When La3Se4 (I-43d) is measured, a = 9.06 Å (diffraction). According to HSE06, La3Se4 in I-43d has a lattice constant a of 9.061 Å.

Experiment gives Sc3CrO6 (R-3) a = 8.82, c = 10.22 Å. At the vdW-DF3-opt2 level, the scandium chromium oxide Sc$_{3}$CrO$_{6}$ in R$\bar{3}$ shows a lattice constant a of 8.765 Å and a lattice constant c of 10.193 Å.

As measured, TiNiSb (F-43m) has a = 5.878 Å (diffraction). At the r2SCAN level, the titanium nickel antimonide TiNiSb in F$\bar{4}$3m shows a lattice constant a of 5.920 Å.

In the lab, BiSI (Pnma) shows a = 8.513, b = 4.176, c = 10.262 Å (powder X-ray diffraction, on the paper's own axes). At the MS2 level, demicheleite-(I) (BiSI) in Pnma shows a lattice constant a of 8.634 Å, a lattice constant b of 4.142 Å and a lattice constant c of 10.704 Å.

In experiments on Cu2ZnSnSe4 (I-42m), a = 5.692 Å (polycrystal, powder X-ray diffraction). According to B3LYP, stannite-type Cu$_{2}$ZnSnSe$_{4}$ has a lattice constant a of 5.810 Å and a lattice constant c of 11.712 Å.

When CsGeI3 (R3m) is measured, a = 8.358, c = 10.61 Å (293 K, diffraction). At the r2SCAN level, rhombohedral perovskite CsGeI$_{3}$ shows a lattice constant a of 8.449 Å and a lattice constant c of 10.848 Å.

At the vdW-DF-cx level, LiGdF4 in I41/a shows a lattice constant a of 5.243 Å and a lattice constant c of 10.949 Å.

Experimentally, LaTe3 (Cmcm) has a = 4.404, c = 4.421 Å (single crystal, synchrotron X-ray diffraction, on the paper's own axes). At the HSE06+D3 level, LaTe3 in Cmcm shows a lattice constant a of 4.345 Å, a lattice constant b of 25.471 Å and a lattice constant c of 4.334 Å.

In experiments on TiAl3 (I4/mmm), a = 3.85, c = 8.6 Å (TiAl3 type (DO22)). According to r2SCAN0, D022 TiAl$_{3}$ in I4/mmm has a lattice constant a of 3.798 Å and a lattice constant c of 8.573 Å.

As measured, Zr2Ag (I4/mmm) has a = 3.253 Å (C11b). According to PBE+D3, Zr2Ag in I4/mmm has a lattice constant a of 3.204 Å and a lattice constant c of 12.045 Å.

At the HSEsol level, double perovskite Sr$_{2}$YNbO$_{6}$ shows a lattice constant a of 5.744 Å, a lattice constant b of 5.831 Å, a lattice constant c of 9.961 Å and a cell angle β of 125.00 degrees.

As measured, EuIr2Si2 (I4/mmm) has a = 4.084, c = 10.111 Å (300 K, synchrotron powder diffraction). According to LAK, the europium iridium silicide EuIr$_{2}$Si$_{2}$ in I4/mmm has a lattice constant a of 4.127 Å and a lattice constant c of 10.169 Å.

In experiments on ZnWO4 (P2/c), a = 4.68, b = 5.712, c = 4.933 Å (wolframite, powder x-ray diffraction, on the paper's own axes). At the PBE level, ZnWO4 in P2/c shows a lattice constant a of 4.733 Å, a lattice constant b of 5.826 Å, a lattice constant c of 4.956 Å and a cell angle β of 90.93 degrees.

In the lab, ZrRu (Pm-3m) shows a = 3.253 Å (diffraction). According to PBE, CsCl-type ZrRu has a lattice constant a of 3.270 Å.

As measured, Be2B (Fm-3m) has a = 4.663 Å (anti-fluorite, 298 K). According to vdW-DF-cx, antifluorite Be$_{2}$B has a lattice constant a of 4.584 Å.

In experiments on Ni2TiAl (Fm-3m), a = 5.85 Å (L2_1 (Heusler)). According to vdW-DF-cx, β′-Ni$_{2}$TiAl has a lattice constant a of 5.841 Å.

In experiments on CdMoTeO6 (P-421m), a = 5.284 Å (tetragonal). At the vdW-DF3-opt2 level, CdMoTeO$_{6}$ in P$\bar{4}$2$_{1}$m shows a lattice constant a of 5.287 Å and a lattice constant c of 9.017 Å.

In the lab, Pd (Fm-3m) shows a = 3.891 Å. According to r2SCAN+rVV10, fcc Pd has a lattice constant a of 3.894 Å.

According to optB88-vdW, the potassium ytterbium tungsten oxide KYbW$_{2}$O$_{8}$ in C2/c has a lattice constant a of 10.707 Å, a lattice constant b of 10.340 Å, a lattice constant c of 7.522 Å and a cell angle β of 130.77 degrees.

According to rVV10, CaAlSiN3 in Cc has a lattice constant a of 9.926 Å, a lattice constant b of 5.700 Å, a lattice constant c of 5.085 Å and a cell angle β of 90.11 degrees.

When RuIn3 (P42/mnm) is measured, a = 7.003, c = 7.247 Å (diffraction). According to HSE06+D3, the Ru-In compound RuIn$_{3}$ in P4$_{2}$/mnm has a lattice constant a of 6.927 Å and a lattice constant c of 7.125 Å.

When LaOs4Sb12 (Im-3) is measured, a = 9.308 Å. At the HSE06 level, filled skutterudite LaOs$_{4}$Sb$_{12}$ shows a lattice constant a of 9.310 Å.

In experiments on BaI2 (Pnma), a = 8.922, b = 5.304, c = 10.695 Å (quoted from Brackett et al., on the paper's own axes). At the AM05 level, PbCl2-type BaI$_{2}$ shows a lattice constant a of 8.856 Å, a lattice constant b of 5.341 Å and a lattice constant c of 10.687 Å.

Measurements on BaPd2As2 (I4/mmm) find a = 4.486, c = 10.315 Å (high-temperature form, ThCr2Si2 type). At the r2SCANh level, ThCr2Si2-type BaPd$_{2}$As$_{2}$ shows a lattice constant a of 4.497 Å and a lattice constant c of 10.381 Å.